Compound & Symmetry & System & Functional & Remark & Highest-frequency Γ mode without LO–TO splitting [cm^-1] & measured \\
\hline
TiPt₂Ni & P4/mmm & on the lattice of ZrPt2Ni & SevenNet-l3i5 (machine-learned potential) & without LO-TO splitting & 179 & - \\
Lu₂C₃N₆ & R3̄c & +1.6% uniaxial strain along [1-100], other dimensions held & DFT (r2SCAN) & without LO-TO splitting & 2263 & unstrained Lu2C3N6 (R-3c): highest zone-centre phonon = 2080 cm⁻¹ (infrared) \\
ZrTaAlC & P-6m2 & - & DFT-PBEsol & without LO-TO splitting & 634 & - \\
Hf₂Ir₂BiSb & P4̄m2 & - & hybrid DFT (HSE06) & without LO-TO splitting & 195 & - \\
Mg2Zn3SeTe4 & R3m & - & DFT-PBEsol & without LO-TO splitting & 308 & - \\
ordered Cd₀.₈Hg₀.₂S & I4̄ & - & DFT (r2SCAN) & without LO-TO splitting & 288 & - \\
BF2 & P21/c & at 1 GPa & PET-OMAD-S+D3(BJ) (machine-learned potential) & doubtful: it relaxed to a cell whose proportions differ from the given one's by over 8%; without LO-TO splitting & 1397 & - \\
TaRh₂ & Cmmm & - & DFT-PBEsol & without LO-TO splitting & 237 & - \\
Ge₆SiC & P3m1 & - & GFN1-xTB (tight binding) & without LO-TO splitting & 536 & - \\
TiSi₃C₄ & R3m & - & hybrid DFT (HSE06) & without LO-TO splitting & 891 & - \\
WMo₂ & Fd3̄m & on the lattice of WCr2 & DFT-PBEsol & without LO-TO splitting & 554 & - \\
YPdAs & F4̄3m & - & DFT (r2SCAN) & without LO-TO splitting & 186 & - \\
FrKI₂ & R3̄m & -3% biaxial strain in the (0001) plane & DFT-PBEsol & without LO-TO splitting & 111 & - \\
VRh & Cmmm & +4.5% biaxial strain in the (100) plane & hybrid DFT (HSE06) & without LO-TO splitting & 342 & - \\
scheelite-type hafnium silicate & - & - & r²SCAN+D3(BJ) & without LO-TO splitting & 908 & HfSiO4 (I41/amd): highest zone-centre phonon = 1022 cm⁻¹ (powder, Raman spectroscopy) \\
Zn₃Sc₂Os & P4/mmm & - & hybrid DFT (HSE06) & without LO-TO splitting & 325 & - \\
Y5Ge & C2/m & - & PET-OMat-S (machine-learned potential) & doubtful; without LO-TO splitting & 209 & - \\
Be6S5O & P31m & -0.8% biaxial strain in the (0001) plane & DFT-PBEsol & without LO-TO splitting & 686 & - \\
LaZnSi & P6̄m2 & +3% biaxial strain in the (0001) plane & hybrid DFT (HSE06) & without LO-TO splitting & 280 & - \\
Al₄SbN₃ & P2₁ & - & DFT-PBEsol & without LO-TO splitting & 891 & - \\
TiAuZnAl & Pmmm & - & hybrid DFT (HSE06) & without LO-TO splitting & 334 & - \\
open-framework silicon (Si24) & Cmcm & -0.5% biaxial strain in the (010) plane & hybrid DFT (HSE06) & without LO-TO splitting & 550 & unstrained Si (diamond, Fd-3m): highest zone-centre phonon = 521 cm⁻¹ (Raman scattering) \\
TiZr₅ & C2/m & - & hybrid DFT (HSE06) & without LO-TO splitting & 198 & - \\
PbB₂SiO₆ & R3̄ & - & MACE-MPA-0 (machine-learned potential) & without LO-TO splitting & 1196 & - \\